Simulation summary

BaLaO (P4/nmm, #129); r2SCAN+rVV10 (remark: the magnetic order is undecided); magnetic moment per atom: 0.00 μB per atom
Cu3Au-type MgPt3; r2SCAN; heat of formation: -0.63 eV/atom; vs lab value: formation enthalpy = -178 kJ/mol (powder, 298 K, solution calorimetry in tin)
MgHf4N5 (I4/m); r2SCAN; minimum plasma frequency over polarization directions: 5.31 eV; ratio of the second-largest to the largest principal plasma energy: 0.68; fraction of incident solar radiation absorbed by a flat surface: 30 %; T_vis (daylight, 10 nm thick film): 61 %; plasmonic quality factor −ε_1/ε_2 at 633 nm: 1.94; power reflection coefficient at 633 nm: 80 %
double perovskite Gd2ZnTiO6; r2SCAN; bulk modulus: 183 GPa
Magnéli phase V5O9; r2SCANh; max. atomic moment: 1.45 μB; spontaneous magnetization: 0.58 T; energy advantage of parallel spin alignment over the best alternative arrangement: 3 meV per magnetic atom
Y4Al2O (I4/mmm), (001) surface; r2SCAN; surface energy per unit area: 0.78 J m-2
Sb2Te2S (Pnma), (201) surface; r2SCAN+rVV10; surface energy per unit area: 0.27 J m-2
MgBeSn2P4 (I-4), (110) surface; r2SCAN+rVV10; surface energy per unit area: 0.99 J m-2
ordered Sc0.25Al0.75N (Cm, #8); r2SCAN; theoretical density: 3.33 g/cm³; formation energy with respect to competing phases: 157 meV atom⁻¹; energy of cohesion: 5.86 eV/atom
CsGaS2-mC16 (C2/c, #15); AMSET without the carriers' screening of phonons (r2SCAN's bands fitted to HSE06's, with spin-orbit coupling); n-type carrier mobility at 600 K computed with AMSET: 9 cm² V⁻¹ s⁻¹; n-type PF_max at 600 K calculated with AMSET: 3.6 μW/(cm K²); AMSET-predicted Seebeck coefficient α at 600 K for 10¹⁹ cm⁻³ electron doping: -320 μV/K; maximum figure of merit zT under electron doping at 600 K using an assumed lattice thermal conductivity: 0.17; electron mobility μ_e at 600 K along the second-highest-mobility axis (AMSET): 9 cm² V⁻¹ s⁻¹; Fröhlich scattering rate for electrons in the pristine material at 600 K: 444.4 per ps
HfZr2Sb4 (I-42d, #122); r2SCAN+rVV10; theoretical density: 8.52 g/cm³; formation energy with respect to competing phases: 173 meV atom⁻¹; energy of cohesion: 4.80 eV/atom; D(E_F): 0.19 per eV per atom
HfNb2O7 (Pa-3, #205); r2SCAN; heat of formation: -3.08 eV/atom